Simulation summary

PBE+U predicts that KNa₂CoF₆ [Fm3̄m] has a highest spin moment of any atom of 3.237 μB.
PBE predicts that ZnCd5S6 [P31m] has a mass per unit volume of 4.535 g cm⁻³, an average nearest-neighbor distance of 2.481 Å, a unit-cell parameter a of 7.168 Å, a cell length c of 6.745 Å, an average distance between Cd and its 4 nearest neighbours of 2.567 Å and an average distance between Zn and its 4 nearest neighbours of 2.377 Å.
PBEsol predicts that a neutral Vac_O center (site 1 of 4) in Ba₂Hf₇O₁₆ [R3̄] (supercell of 25 atoms) has a theoretical widest band gap in the vicinity of the Fermi level of 2.248 eV and a theoretical E_gap (HOMO-LUMO) of 1.016 eV.
PBEsol predicts that a (001)-oriented slab of Zr₂Ag (~12 Å thick) has a unit-cell parameter a of 3.217 Å, an average nearest-neighbor distance of 2.961 Å and a thickness between the outermost atoms of 9.679 Å.
PBEsol predicts that a L10 NiPt(110) slab (3.8 Å thick film) has a work function φ of 5.55 eV.
HSE06@PBE predicts that Ga5PAs4 [Cm] has a theoretical widest band gap in the vicinity of the Fermi level of 1.510 eV and a theoretical E_gap (HOMO-LUMO) of 1.510 eV. Experiment gives Ga5PAs4 (alloy, F-43m) a band gap of 1.62 eV (300 K).
PBE predicts that a (010)-oriented slab of TaNbN₂ (about 12 Å thick, orientation given in the ordered crystal's axes, with phosphorus in place of the outermost nitrogen) has an average nearest-neighbor distance of 2.083 Å, a thickness between the outermost atoms of 11.42 Å and a first-neighbor distance from a substitutional site to the film's host atoms of 2.417 Å.
r2SCAN predicts that CaAgP [P-62m] has a theoretical E_gap (HOMO-LUMO) of 0.090 eV.
optB88-vdW gives W substituting for Nb in A15 Nb3Ga [Pm-3n] (1 in 24) a N(E) within ~0.4 eV of E_F of 1.244 states/eV per atom.
RPBE predicts that TaFe₃ [Fm3̄m] has a N(E) within ~0.4 eV of E_F of 0.650 states/eV per atom, a spin polarization around the Fermi energy of 5.32 %, a maximum zone-centre vibrational frequency of the computational cell of 237.3 cm-1, a highest spin moment of any atom of 2.647 μB and a mixing enthalpy (reference states: Ta and Fe, both in space group Im3̄m) of -103.6 meV atom⁻¹.
LDA predicts that the (010) surface of SnSi2CGe2 [Cm] (7.4 Å film) has an electron affinity χ of 4.45 eV.
PBE0@PBE gives a Lu₂Si₂O₇(110) slab [C2/m] (15.9 Å thick film) a theoretical energy gap of 6.71 eV. As measured, bulk Lu2Si2O7 (C2/m) has an optical gap of 7.15 eV (10 K, exciton peak in synchrotron VUV luminescence excitation).
rev-vdW-DF2 gives an atomically thin sheet of GeSb₂Se₂Te₂ [R3m] (2-layer stack) an average nearest-neighbor distance of 2.872 Å, a thickness between the outermost atoms of 24.17 Å and a mean spacing of neighbouring layers of 13.45 Å.
PBE predicts that the (11-20) surface of rhombohedral Bi [R-3m] (13.8 Å film) has a work function φ of 4.03 eV. In the lab, Bi (R-3m) shows a work function of 4.25 eV (photoelectric).
r2SCAN predicts that Zn₅S₂Te₃ [R3m] has a conduction-band effective mass of 0.16 m_e.
PBE+D3(BJ) gives an atomically thin sheet of MgSbSe₃ [R3̄] (3-layer stack) a theoretical energy gap of 0.93 eV.